Simulation summary

Q: What does r²SCAN+U give for alpha-MnB2O4?
A: The mean atomic volume is 8 Å³ per atom.

Q: What does r²SCAN+rVV10 give for Zr5SiSb3 in P63/mcm?
A: The mean atomic volume is 21 Å³ per atom.

Experimentally, Sr3Cu2Sc2O5S2 (I4/mmm) has a volume of 15.42 Å³/atom (diffraction).
Task: estimate the HSE06 result for Sr3Cu2Sc2O5S2 in I4/mmm.
Answer: mean atomic volume 15 Å³ per atom

Measurements on Co (Fm-3m) find a volume of 11.13 Å³/atom (diffraction).
Q: What does r²SCAN+rVV10 give for Co in Fm-3m (no spin)?
A: The mean atomic volume is 10 Å³ per atom.